{"formula": "tetragonal WTaGe2Si2", "sg": "P4mm, tetragonal", "xc": "r2SCAN", "formation energy from the elements [eV/atom]": -0.15}
{"formula": "rock-salt zinc sulphide", "sg": "Fm-3m, cubic", "xc": "r2SCAN", "formation energy from the elements [eV/atom]": -0.67, "observed": "ZnS (phase not stated): formation enthalpy = -1.05 eV/atom (298 K)"}
{"formula": "hexagonal TiAgPt2", "sg": "P-6m2, hexagonal", "xc": "PET-OMat-S (machine-learned potential)", "formation energy from the elements [eV/atom]": -0.43}
{"formula": "tetragonal Ti2WRu3", "sg": "P4/mmm, tetragonal", "xc": "PET-OMat-S (machine-learned potential)", "formation energy from the elements [eV/atom]": -0.42}
{"formula": "rhombohedral NaNCO", "sg": "R3m, rhombohedral", "xc": "LAK", "formation energy from the elements [eV/atom]": -1.13, "observed": "formation enthalpy = -405 kJ/mol, or -1.05 eV/atom (298.15 K, critically evaluated thermochemical data)"}
{"formula": "trigonal YGaN2", "sg": "P3m1, trigonal", "xc": "PBE", "remark": "doubtful: it includes the strain energy of another functional's geometry", "formation energy from the elements [eV/atom]": -0.82}
{"formula": "trigonal AuCuSn2", "sg": "P-3m1, trigonal", "xc": "LDA", "formation energy from the elements [eV/atom]": -0.08}
{"formula": "Na3YLu2S6", "sg": "C2/m", "xc": "LDA", "formation energy from the elements [eV/atom]": -1.97}
{"formula": "cubic ordered Ba0.875Sr0.125", "sg": "Fm-3m, cubic", "xc": "PBEsol", "formation energy from the elements [eV/atom]": 0.02}
{"formula": "hexagonal AlNbC2", "sg": "P-6m2, hexagonal", "xc": "PET-OMAD-S (machine-learned potential)", "formation energy from the elements [eV/atom]": 0.15}
{"formula": "ScGaN2", "sg": "P3m1", "xc": "RPBE", "formation energy from the elements [eV/atom]": -0.84}
{"formula": "cubic WPtGe2", "sg": "Fm-3m, cubic", "xc": "r2SCAN", "formation energy from the elements [eV/atom]": 0.25}
{"formula": "CsCl-type MgRh", "sg": "Pm-3m", "xc": "PBE", "formation energy from the elements [eV/atom]": -0.45}
{"formula": "hexagonal TaWMoP3", "sg": "P-6, hexagonal", "xc": "PBE+rVV10L", "formation energy from the elements [eV/atom]": -0.70}
{"formula": "tetragonal ordered In0.25Ga0.75P", "sg": "P-4m2, tetragonal", "xc": "LDA", "formation energy from the elements [eV/atom]": -0.33}
{"formula": "TaTiMo", "sg": "I4mm", "xc": "PBEsol", "formation energy from the elements [eV/atom]": -0.08}